Computed values

Nb1 P1 Sc1 Se2 (space group R3m) | optB88-vdW | mean atomic volume 21 Å³/atom
N2 Nb1 P1 Ta2 (space group Pm) | DFT (r2SCAN) | formation enthalpy -1.0 eV/atom
brookite (titanium dioxide), uniaxial [001] strain of -1% | PET-OMAD-S (machine-learned potential) | mean atomic volume 11 Å³/atom; vs lab value: unstrained TiO2 (Pbca): volume = 10.72 Å³/atom (diffraction)
Hg3 O14 Pb3 Sb2 W1 (space group P321) | PBEsol+U (remark: doubtful) | electron effective mass 0.92 m₀
Li3 Ni2 O6 Sb1 (space group C2/c) | SCAN | total magnetic moment per atom 0.3 μB per atom
L12 FePt$_3$ (space group Pm$\bar{3}$m) | DFT (r2SCAN) (remark: not the ground state) | mean atomic volume 15 Å³/atom; vs lab value: volume = 14.42 Å³/atom (diffraction)
tetrairon nitride (space group Pm$\bar{3}$m), uniaxial [001] strain of +0.5% | SevenNet-0 (machine-learned potential) | mean atomic volume 10 Å³/atom; vs lab value: unstrained Fe4N (P-43m): volume = 10.89 Å³/atom (diffraction)
Cd1 Mg2 S3 Se1 Zn1 (space group Cm), -1.2% (001) biaxial strain | SevenNet-0+D3(BJ) (machine-learned potential) | mean atomic volume 23 Å³/atom